DFT results

Q: What does DFT (PBEsol) give for TiCdTeO6 in No. 149?
A: The volume is 12 Å³ per atom.

Q: What does r2SCAN meta-GGA give for Al4Co2RhRu in No. 139 (+0.75% biaxial strain in the (001) plane)?
A: The volume is 12 Å³ per atom.

Task: estimate the r2SCAN meta-GGA result for NiK2CsF6 in No. 2.
Answer: largest spin moment on one atom 0.890 μB

Task: estimate the BEEF-vdW result for GaSc5Te4 in No. 87 (at 0.5 GPa).
Answer: density of states within about 0.2 eV of the Fermi level 0.552 states/eV per atom

Q: What does HSE06 hybrid DFT give for B19 PdTi in No. 51 (-2.4% uniaxial strain along [100])?
A: The volume is 15 Å³ per atom.
Experimentally, unstrained PdTi (Pm-3m) has a volume of 16.08 Å³/atom (diffraction).

Q: What does HSE06 hybrid DFT give for CoMoV3Ti3 in No. 148 (remark: doubtful: it includes the strain energy of another functional's geometry)?
A: The formation energy is 0.1 eV per atom.

Q: What does r2SCAN+SOC give for Hf in Im-3m?
A: The density of states within about 0.2 eV of the Fermi level is 1.878 states/eV per atom and the mean Fermi velocity is 3.771 10⁵ m/s.

Task: estimate the HSE06 hybrid DFT result for Hg3Pb2SSe4 in No. 160 (remark: doubtful: the cells may differ in a second way, such as a distortion that only some of them made, so their differences needn't come from the stated change).
Answer: calculated band gap 1.0 eV

Q: What does DFT (PBEsol) give for CaAuGa6 in P4/mmm (-3% biaxial strain in the (001) plane) (remark: doubtful: the k-mesh, or the interpolation on it, may be too coarse)?
A: The density of states within about 0.2 eV of the Fermi level is 0.244 states/eV per atom.

Q: What does r2SCAN meta-GGA give for Y2SrBaO5 in No. 2 (+0.75% biaxial strain in the (001) plane)?
A: The calculated smallest direct gap is 3.713 eV.

Task: estimate the r2SCAN meta-GGA result for Cu2AlGaSSe3 in P1.
Answer: hole mass (harmonic mean over directions) 0.413 m_e

Task: estimate the GW (G0W0@r2SCAN) result for CdPb4S3Se2 in No. 139 (-2.4% uniaxial strain along [001]).
Answer: calculated smallest direct gap 0.941 eV

Task: estimate the PET-OMat-S (machine-learned potential) result for Sn2GeSiN4 in No. 121.
Answer: volume 14 Å³ per atom

Q: What does HSE06 hybrid DFT give for Pb2CdSnTe4 in Cccm (+1.6% uniaxial strain along [100])?
A: The calculated band gap is 0.0 eV.

Q: What does r2SCAN meta-GGA give for Al3RuTi in No. 156?
A: The density is 4.532 g/cm³, the mean distance to the nearest neighbour is 2.562 Å, the lattice constant a is 4.281 Å, the lattice constant c is 5.306 Å and the mean distance from the Ru site to its 11 nearest neighbours is 2.683 Å.

Task: estimate the MS2 result for LaPtGaO6 in P312.
Answer: density of states within about 0.2 eV of the Fermi level 0.892 states/eV per atom

Task: estimate the DFT (PBEsol) result for RuAl2 in Cmcm.
Answer: transverse speed of sound in a polycrystal 3.913 km/s and elastic Debye temperature 541.5 K
In the lab, RuAl2 (orthorhombic TiSi2 type, Fddd) shows a Debye temperature of 520 K (ceramic, from elastic constants, ultrasonic pulse echo).

Task: estimate the PBEsol+DMFT result for FeAu5 in C2/m.
Answer: largest lasting moment of a d shell in the paramagnet 2.782 μB and largest instantaneous moment of a d shell 2.878 μB

Q: What does r2SCAN+D3(BJ) give for C5H5N3O in No. 2?
A: The lowest optical phonon at the zone centre (negative if imaginary) is 54.44 cm⁻¹.

Task: estimate the r2SCAN meta-GGA result for Fe2TeSe6 in P42/mnm.
Answer: density of states within about 0.4 eV of the Fermi level 0.641 states/eV per atom, spin polarisation near the Fermi level 6.54 % and largest spin moment on one atom 2.942 μB

Q: What does PET-OMat-S (machine-learned potential) give for Ti2As in No. 62?
A: The formation energy is -0.8 eV per atom.

Task: estimate the HSE06 hybrid DFT result for zinc fluorozirconate in No. 163.
Answer: calculated band gap 8.5 eV

Q: What does r2SCAN meta-GGA give for SnRu6Cr in No. 123?
A: The calculated band gap is 0.0 eV.

Task: estimate the r2SCAN+rVV10 result for C12H4I4Se2S4 in No. 2 (at 4 GPa).
Answer: volume 15 Å³ per atom

Task: estimate the HSE06 hybrid DFT result for indium orthotantalate in No. 1.
Answer: calculated smallest direct gap 4.607 eV

Task: estimate the r2SCAN meta-GGA result for NiCoFe2Ge8 in No. 71 (+1.6% biaxial strain in the (010) plane, other dimensions held).
Answer: magnetic moment 0.1 μB per atom

Q: What does HSE06 hybrid DFT give for CdPb3Se4 in No. 139 (at 2 GPa)?
A: The calculated smallest direct gap is 0.555 eV.

Task: estimate the DD-RSH-CAM result for InCaCl3 in No. 160.
Answer: calculated band gap 6.0 eV

Task: estimate the PBE0 result for ruthenium tetraoxide in No. 15.
Answer: calculated band gap 4.2 eV

Q: What does r2SCAN meta-GGA give for In3ZnCo8Mn4 in No. 221 (remark: doubtful)?
A: The volume is 13 Å³ per atom.

Q: What does BEEF-vdW give for A15 AuV3 in No. 223?
A: The volume is 15 Å³ per atom.
Experimentally, AuV3 (Pm-3m) has a volume of 15.57 Å³/atom (diffraction).

Task: estimate the DFT (PBEsol) result for CuNi2 in No. 10.
Answer: mean distance from the Ni site to its 12 nearest neighbours 2.468 Å